Computed values

beta-Li3PO4 (space group Pmn21)
functional: RPBE
volume: 10.5 Å³ per atom
lab value: volume 9.72 Å³/atom (diffraction)

B2 titanium monoaluminide (space group Pm-3m, #221)
functional: DFT-r2SCAN
volume: 15.9 Å³ per atom

Ga5P2As3 (space group R3m)
functional: DFT-PBE
volume: 22.8 Å³ per atom

Ca2ScNbO6 (space group Pmm2)
functional: MACE-MPA-0 (machine-learned potential)
volume: 13.9 Å³ per atom

Fe4Zr4Ge7 (space group Fmmm, #69)
functional: DFT-PBE
volume: 15.6 Å³ per atom

Ga4PAs3 (space group I-42m, #121), ε_biax = -4.5% in the (001) plane
functional: GFN1-xTB (tight binding)
volume: 22.4 Å³ per atom

Mg2CdSnS4 (space group Pmm2, #25)
functional: rev-vdW-DF2
volume: 24.8 Å³ per atom

lanthanum copper oxysulfide (space group P4/nmm, #129)
functional: MACE-MPA-0 (machine-learned potential)
volume: 17.1 Å³ per atom
lab value: volume 17.00 Å³/atom (diffraction)

ZrTaNb4N6 (space group C2/m, #12), under an applied pressure of 5 GPa
functional: PET-OMat-S (machine-learned potential)
volume: 11.0 Å³ per atom

Cr3Pt (space group P63/mmc)
functional: revTPSS
volume: 12.3 Å³ per atom
lab value: Cr3Pt (Pm-3n): volume 13.03 Å³/atom (diffraction)

antiperovskite Sc3SnC
functional: DFT-PBEsol
volume: 18.0 Å³ per atom

antimony(III) selenide (space group Pnma, #62), ε_biax = +0.75% in the (100) plane
functional: PET-MAD-S 1.6+D3(BJ) (machine-learned potential)
volume: 28.1 Å³ per atom
lab value: unstrained Sb2Se3 (Pnma): volume 26.92 Å³/atom (diffraction)